Computed values

Formula; Symmetry; Case; Functional; Remark; Result; measured
PrNiSn2; Cmcm; -; r²SCAN; -; "G 36 GPa; E 96 GPa"; -
1T-RhTe2; P-3m1; -; r2SCAN+rVV10; -; volume per atom 24.1 Å^3/atom; RhTe2 (Pa-3): volume 22.27 Å³/atom (diffraction)
Ag3Hg2In3Te8; P-4; -; the study of doping limits (r2SCAN+rVV10, against HSE06's band edges); -; "n-type doping limit below the conduction band minimum 0.033 eV; p-type doping limit above the VBM 0.18 eV"; -
ZnGa4P4S; R3m; -; r²SCAN; -; formation enthalpy -0.60 eV per atom; -
B8Ba4Br3Ga2NaO18; P42nm; -; r²SCAN; -; calculated Eg^dir 4.13 eV; -
N16Ti15Zn; Im-3m; -; r²SCAN; -; formation enthalpy -1.82 eV per atom; -
HoBiS3; Pnma; -; r2SCAN+rVV10; -; volume per atom 22.8 Å^3/atom; -
N4YZr3(1 0 1); C2/m; -; r²SCAN; -; surface formation energy 1.48 J/m²; -
C7Ga8Zr; R-3m; -; HSE; -; calculated energy gap 0.40 eV; -
Hf3SiO8; I-42m; (001) surface; band alignment (HSE06, as a correction to r2SCAN); about 0.4 eV less on a face of like energy; HSE06 hole injection barrier from GaAs 3.52 eV; -
Cu2Th; P6/mmm; -; r²SCAN; -; "density 10.36 g/cc; energy relative to competing phases -31 meV/atom; cohesive energy (E_coh) 4.75 eV per atom; total density of states (TDOS) at EF 0.62 per eV per atom"; -
Mo2SeTe3; P21/m; -; r2SCAN+rVV10; -; calculated energy gap 0.79 eV; -